1. Mn2CrGa [P4/mmm]: r²SCAN atomic volume 14.5 Å³/atom
2. K₂MnZr₂S₆ [C2/m, no. 12]: r²SCAN+rVV10 atomic volume 24.4 Å³/atom
3. Ca₂SiS₄ [Ama2, no. 40]: r²SCAN atomic volume 22.7 Å³/atom
4. KMnScF₆ [P3̄1c, no. 163]: r²SCAN+U atomic volume 16.6 Å³/atom
5. Li₃Ni(PO₄)₂ [C2/m, no. 12]: r²SCAN+U atomic volume 9.5 Å³/atom
6. Cu₂SiSe₃ [Imm2, no. 44]: r²SCAN atomic volume 20.7 Å³/atom
7. CuC5NH3I4 [P-1]: r²SCAN+rVV10 atomic volume 19.5 Å³/atom; vs measured: volume 20.22 Å³/atom (223 K, diffraction)
8. GdCoO3 [Pnma]: r²SCAN+U atomic volume 10.6 Å³/atom
9. Sc4MgRu [P4/mmm]: r²SCAN atomic volume 21.7 Å³/atom
10. PbSn₃S₆ [P2₁/m, no. 11]: r²SCAN+rVV10 atomic volume 24.2 Å³/atom
11. NbIrSe₄ [Cm, no. 8]: r²SCAN+rVV10 atomic volume 21.9 Å³/atom
12. Pd₄AuB [C2/c, no. 15]: r²SCAN atomic volume 14.3 Å³/atom
13. NiRh₄Al₅ [P4/mmm, no. 123]: r²SCAN atomic volume 12.9 Å³/atom
14. TiTa3Nb3 [P21/m]: r²SCAN atomic volume 17.9 Å³/atom
15. BaRhBiSb [P4/nmm, no. 129]: r²SCAN+rVV10 atomic volume 29.7 Å³/atom
16. Sr₂Pd₂Al [C2/c, no. 15]: r²SCAN atomic volume 24.4 Å³/atom; vs measured: Sr2Pd2Al (Fdd2): volume 24.52 Å³/atom (293 K, diffraction)